DFT results

Formula  Space group  System  Method  Compression modulus [GPa]  expt.
B2 YZn  -  -  GGA-PBEsol  66  bulk modulus = 64.2 GPa (single crystal, from single-crystal elastic constants)
Zr$_{2}$HfCN$_{2}$  I4/mmm, no. 139  -  PET-OMAD-S (machine-learned potential)  237  -
pyrite-type RhSe$_{2}$  -  -  GGA-PBEsol  135  -
ordered Sn$_{0.5}$Ge$_{0.5}$  F-43m, no. 216  -  GGA-PBEsol  53  -
ordered Zr$_{0.5}$Ti$_{0.5}$NiSn  P-4m2, no. 115  -  PET-OMAD-S (machine-learned potential)  121  -
WIrGe$_{2}$  Fm-3m, no. 225  -  GGA-PBEsol  232  -
In  I4/mmm  at 2 GPa  GGA-PBEsol  55  In (I4/mmm) at ambient pressure: bulk modulus = 41.1 GPa (300 K)
ZrNbC$_{2}$  P-3m1, no. 164  -  GGA-PBEsol  247  -
CsO  P6$_{3}$/mmc, no. 194  -  GGA-PBEsol  26  -
LuH$_{2}$  Fm-3m, no. 225  same cell size and shape as LaH$_{2}$  PET-OMat-S (machine-learned potential)  19  -
SrAg$_{2}$Ge$_{2}$  I4/mmm, no. 139  -  GGA-PBEsol  73  -
wurtzite CdTe  P63mc  -  DFT-LDA  45  CdTe (zincblende, F-43m): bulk modulus = 42 GPa (powder, high-pressure XRD)